Al2VCl8 in C2/c, no. 15, neutral Cl(V) center, periodic cell with 44 atoms; M06-SX; calculated maximum gap around the Fermi energy: 1.239 eV; calculated energy gap between occupied and unoccupied states: 0.482 eV; total spin moment per cell: 8 μ_B; largest single-site spin moment (m_max): 2.707 μ_B
AlGa2 in P4/mmm, no. 123, In(Ga) center, site fraction 1/36; HSE; substitution energy: 0.2 eV
MoOI4 in P1, no. 1; mTASK; DOS near E_F (about ±0.4 eV): 0.398 states/eV per atom
AgAu2Pd9 in P4/mmm, no. 123, In(Au) center, x_In = 25%; N12; DOS near E_F (about ±0.4 eV): 1.039 states/eV per atom
ordered Ta0.5Nb0.5MoC in P3m1, no. 156, neutral V(Mo) center (site 2 of 2), periodic cell with 24 atoms; r²SCAN; DOS near E_F (about ±0.4 eV): 0.408 states/eV per atom
2H-tungsten disulphide, Cd(W) center, site fraction 1/8; r2SCAN+D3(BJ) (remark: doubtful: the moment doesn't fit the electron count, so bands are partly filled on this k-mesh); calculated energy gap between occupied and unoccupied states: 0.000 eV; calculated maximum gap around the Fermi energy: 0.206 eV [expt.: undoped WS2 (2H, P63/mmc): band gap = 1.35 eV]
ordered In0.4Al0.6N in R3m, no. 160, neutral V(N) center (site 4 of 5), periodic cell with 40 atoms; HSE; calculated energy gap between occupied and unoccupied states: 0.000 eV; largest single-site spin moment (m_max): 0.031 μ_B
beta-TaNO in P21/c, Zr substituting for Ta, 1 in 8; r²SCAN; unit-cell parameter a: 5.008 Å; b-axis lattice constant: 5.093 Å; cell length c: 5.165 Å; mean dopant-site bond length (CN = 7): 2.177 Å; relative variation of the volume per atom: 1.540 %
Cu4Ag5(101) in I4/mmm, no. 139, slab thickness = 11.3 Å; r2SCAN+SOC (remark: doubtful: it includes the strain energy of another functional's geometry); surface energy: 1.2 J m-2
B1 lanthanum monotelluride; GGA-PBEsol; bulk modulus K: 62 GPa [expt.: bulk modulus = 60.6 GPa]
NiRb2Cl5 in I4mm, no. 107; PBEsol+DMFT; maximum PM-phase persistent d-shell moment: 1.029 μ_B; maximum short-time (τ = 0) d-shell moment: 1.383 μ_B
Fe2MnF8(101) in I-42m, no. 121, slab thickness = 13.0 Å; r²SCAN (remark: not the ground state); electron affinity: 7.3 eV